{"compound": "YScN2", "space_group": "P4/mmm", "method": "PET-MAD-S 1.6 (machine-learned potential)", "C44 [GPa]": 138.1, "isotropic Poisson ratio (VRH)": 0.172, "longitudinal wave velocity of the polycrystalline aggregate [km s⁻¹]": 8.187, "polycrystalline transverse sound velocity [km s⁻¹]": 5.154, "ΘD (elastic) [K]": 715.7}
{"compound": "PbSnI4", "system": "sheet", "method": "DFT-PBE", "unit-cell parameter a [Å]": 4.619, "cell length b [Å]": 8.003, "mean nearest-neighbour distance [Å]": 3.234, "vertical distance between the top and bottom atoms [Å]": 3.728, "average distance d_avg from I to the 3 nearest atoms [Å]": 3.249}
{"compound": "SrFe2As2", "space_group": "I4/mmm", "system": "(101) surface, 7.5 Å film", "method": "DFT-r2SCAN", "remark": "doubtful: it includes the strain energy of another functional's geometry", "specific surface energy [J m⁻²]": 1.3}
{"compound": "Bi2NiPdY2", "space_group": "R3m", "system": "neutral nickel-on-palladium antisite defect, 24-atom simulation cell", "method": "DFT-PBEsol", "calculated E_LUMO − E_HOMO [eV]": 0.109}
{"compound": "zirconia (ZrO2)", "space_group": "P42/nmc", "system": "(100) surface, slab thickness = 5.4 Å", "lab value": "ZrO2 (tetragonal, P42/nmc): smallest direct gap 5.87 eV (film, nanostructure, 5 nm layers in Al2O3 nanolaminate, Al2O3 absorption subtracted, optical transmission and reflection)", "method": "DFT (LDA)", "calculated minimum vertical band gap [eV]": 2.537}
{"compound": "NbTaLi2O6", "space_group": "R3", "system": "neutral niobium vacancy, 40-atom simulation cell", "method": "DFT-PBE", "mean outward relaxation of the nearest neighbours around the defect [Å]": 0.291, "largest host-atom relaxation distance [Å]": 0.843}
{"compound": "AgW3Ta", "space_group": "Cm", "system": "(010) surface, slab thickness = 6.8 Å", "method": "DFT-r2SCAN", "remark": "doubtful: it includes the strain energy of another functional's geometry", "specific surface energy [J m⁻²]": 2.7}
{"compound": "beta-GaSe", "space_group": "P63/mmc", "system": "Cd substituting for Ga, 1 in 16", "method": "r2SCAN+D3(BJ)", "unit-cell parameter a [Å]": 3.788, "cell length c [Å]": 15.91, "⟨dNN⟩ (dopant site, 4-fold coordination) [Å]": 2.582, "ΔV/V (per-atom volumes) [%]": 0.066}
{"compound": "CaMg2Bi2", "space_group": "P-3m1", "system": "(0001) surface, 22.8 Å film", "method": "PW91", "ionisation energy [eV]": 3.4}
{"compound": "Al3Ga3PSb5", "space_group": "P3m1", "method": "DFT-r2SCAN", "calculated maximum gap around the Fermi energy [eV]": 0.465, "calculated E_LUMO − E_HOMO [eV]": 0.465}
{"compound": "Hg3Ca2Sr", "space_group": "P-3m1", "method": "DFT-PBEsol", "electronic density of states near the Fermi level (within about 0.4 eV) [states/eV per atom]": 0.616, "unscreened plasma energy averaged over polarisation directions [eV]": 5.167, "in-plane Drude plasma frequency [eV]": 5.128, "unscreened plasma frequency along c [eV]": 5.245, "orientationally averaged ρλ figure of merit [10⁻¹⁶ Ω m²]": 13.72, "in-plane ρλ product [10⁻¹⁶ Ω m²]": 13.90}
{"compound": "TiHf3Si2C6", "space_group": "P31m", "method": "PET-OMAD-S (machine-learned potential)", "remark": "doubtful: the cell and its end members may not have kept one structure", "E_mix (ref. HfSiC2 and HfTiC2, both P3m1) [meV per atom]": 59.24}
{"compound": "3R-MoSe2", "space_group": "R3m", "system": "sheet, 5 layers", "lab value": "MoSe2 (R3m): optical gap 1.54 eV (nanostructure, 1 layer, photoluminescence)", "method": "HSE06@PBE", "calculated band gap [eV]": 1.2}
{"compound": "BiSbSe3", "space_group": "Cm", "system": "two-dimensional crystal, 1 monolayer", "method": "optB88-vdW", "remark": "doubtful", "conduction band minimum below the vacuum level [eV]": 5.2}
{"compound": "Co6TaTi", "space_group": "P4/mmm", "system": "neutral tantalum-on-titanium antisite defect, 32-atom supercell, referenced to the pure elements", "method": "MS2", "remark": "doubtful: it includes the strain energy of another functional's geometry", "defect formation enthalpy ΔHf [eV]": 0.2}
{"compound": "Ga9In2AlSe12", "space_group": "P31m", "method": "PBE+D3(BJ)", "electron band mass [m_e]": 0.11}
{"compound": "ordered Hf0.5Ti0.5O2", "space_group": "P21", "system": "(100) surface, slab thickness = 14.8 Å", "method": "PBE+U", "ionisation energy [eV]": 7.2}
{"compound": "WNb2O8", "space_group": "Cmmm", "method": "DFT-PBE", "orientationally averaged effective hole mass (harmonic average) [m_e]": 2.000}
{"compound": "SnTiS4", "space_group": "C2/m", "system": "two-dimensional crystal, 2-layer stack", "method": "PBE+D3(BJ)", "mean nearest-neighbour distance [Å]": 2.464, "vertical distance between the top and bottom atoms [Å]": 8.633, "average layer spacing d_avg [Å]": 5.693}
{"compound": "double perovskite barium yttrium tantalate", "space_group": "Fm-3m", "system": "(110) surface, slab thickness = 12.0 Å", "lab value": "bulk Ba2YTaO6 (Fm-3m): band gap 4.6 eV (powder, diffuse reflectance)", "method": "DFT-r2SCAN", "calculated band gap [eV]": 2.9}
{"compound": "TaVN2", "space_group": "P-6m2", "system": "(11-20) surface, 5.7 Å film", "method": "DFT-PBE", "mean nearest-neighbour distance [Å]": 2.008, "z_max − z_min of the slab's atomic positions [Å]": 4.266, "shortest interatomic distance [Å]": 1.920}
{"compound": "InGaS2", "space_group": "P-6m2", "system": "Zn substituting for Ga, 1 in 8", "method": "DFT-HSE06", "remark": "doubtful: the moment doesn't fit the electron count, so bands are partly filled on this k-mesh", "calculated maximum gap around the Fermi energy [eV]": 1.423, "calculated E_LUMO − E_HOMO [eV]": 0.000, "net spin magnetic moment per cell [μB]": 0.500, "largest local spin magnetic moment μ_spin [μB]": 0.084}
{"compound": "ordered InSe0.5S0.5", "space_group": "Cm", "system": "two-dimensional crystal, 1 monolayer", "method": "PBE+D3(BJ)", "remark": "doubtful", "ionisation energy [eV]": 6.2}
{"compound": "Mg3Se2S", "space_group": "Cmc21", "method": "DFT-r2SCAN", "enthalpy of formation [eV per atom]": -1.5}